Computed values

| formula | symmetry | system | experimental value | functional | remark | result |
|---|---|---|---|---|---|---|
| Ta3Nb3Sn2 | Pmm2 | - | - | PET-OMat-S (machine-learned potential) | - | shear modulus (Hill average) 36.02 GPa; Young's modulus (Hill average) 100.5 GPa |
| L12 Mg3Sn | - | neutral antisite Sn on the Mg sublattice, simulation box of 32 atoms | - | LAK | doubtful | density of states within about 0.4 eV of the Fermi level 0.378 states/eV per atom |
| Li4PdCdIn2 | R3m | - | - | DFT (PBEsol) | - | density of states within about 0.4 eV of the Fermi level 0.343 states/eV per atom |
| Ca3H2I4 | I4/mmm | (100) surface, slab thickness = 17.9 Å | - | MACE-MPA-0+D3(BJ) (machine-learned potential) | - | surface energy 0.27 J/m² |
| Ag3CuI4 | P-43m | - | - | PBE+D3 | - | bulk modulus 33 GPa |
| Hf5CN4 | R-3m | neutral N vacancy (site 2 of 2), 30-atom simulation cell, with respect to the elemental phases | - | DFT (PBE) | - | formation energy 3.11 eV |
| TaVH | Cm | - | - | PET-OMAD-S (machine-learned potential) | - | volume 11.0 Å³ per atom |
| GdYSb2 | R-3m | neutral antisite Gd on the Y sublattice, simulation box of 28 atoms | - | DFT (PBE) | - | density of states within about 0.4 eV of the Fermi level 0.356 states/eV per atom; spin polarisation near the Fermi level -47.13 %; net spin moment of the cell 55.94 μB; largest spin moment on one atom 6.958 μB |
| HfIr3 | Pm-3m | (111) surface, 6.8 Å film | - | DFT (PBE) | doubtful: it includes the strain energy of another functional's geometry | surface energy 2.44 J/m² |
| ZrSc2Ru3P3 | Amm2 | - | - | rSCAN | doubtful: it includes the strain energy of another functional's geometry | energy of mixing from ScRuP and ZrRuP in the P-62m structure 7.216 meV/atom |
| LaYAg2W4O16 | C2 | - | - | SevenNet-0 (machine-learned potential) | - | bulk modulus 75 GPa |
| PtSeTe | P3m1 | atomically thin sheet, 1-layer slab | - | rev-vdW-DF2 | doubtful | ionization potential 5.78 eV |
| TiSiC2 | R3m | neutral Ti vacancy, 28-atom cell, from the pure elements | - | DFT (PBE) | - | formation energy 7.38 eV |
| TiNbMo2 | Imm2 | (010) surface, slab thickness = 6.6 Å | - | WC | - | density of states within about 0.2 eV of the Fermi level 1.319 states/eV per atom |
| r-boron nitride | - | atomically thin sheet, 5L | - | TPSS | - | mean electron effective mass 0.48 electron masses |
| NaH4AsO5 | P21/m | - | NaH4AsO5 (phase not stated): density = 2530 kg/m³ (298 K) | DFT (PBEsol) | - | lattice constant a 5.448 Å; lattice constant b 7.083 Å; lattice constant c 5.885 Å; density 2.667 g/cm³; mean distance to the nearest neighbour 1.308 Å; β of the conventional cell 93.60 ° |
| NaCl-type calcium sulfide | - | - | formation enthalpy = -482 kJ/mol, or -2.5 eV/atom (cubic) | DFT (PBE) | - | formation energy -2.28 eV per atom |
| zinc-blende indium phosphide | - | - | a = 5.9 Å (zincblende, 298 K), density = 4.79 g/cm³ (theoretical density) | DFT (PBEsol) | - | lattice constant a 5.874 Å; density 4.779 g/cm³; mean distance to the nearest neighbour 2.543 Å; mean distance from In to its 4 nearest neighbours 2.543 Å |
| Hf3ZrO8 | Immm | (010) surface, slab thickness = 3.4 Å | - | DFT (PBE) | - | mean distance to the nearest neighbour 2.049 Å; distance between the film's outermost nuclei 2.570 Å; shortest distance between two atoms 2.036 Å |
| CuSn4 | Ccce | (010) surface, slab thickness = 12.1 Å | - | DFT (PBE) | - | calculated band gap 0.00 eV |
| Cr2SbTe | P-6m2 | (11-20) surface, slab thickness = 6.0 Å | - | HSEsol | - | calculated band gap 0.00 eV |
| rock-salt lithium hydride | - | - | volume = 8.45 Å³/atom (diffraction) | DFT (PBEsol) | - | volume 8.0 Å³ per atom |
| tantalum disulfide (TaS2) | - | neutral Ta vacancy in a sheet, simulation box of 36 atoms | - | DFT (PBE) | - | work function 5.24 eV |
| Ba3HfNb2O9 | P4/mmm | neutral O vacancy (site 4 of 4), 30-atom simulation cell, with respect to the elemental phases | - | vdW-DF-C09 | doubtful: it includes the strain energy of another functional's geometry | formation energy 7.29 eV |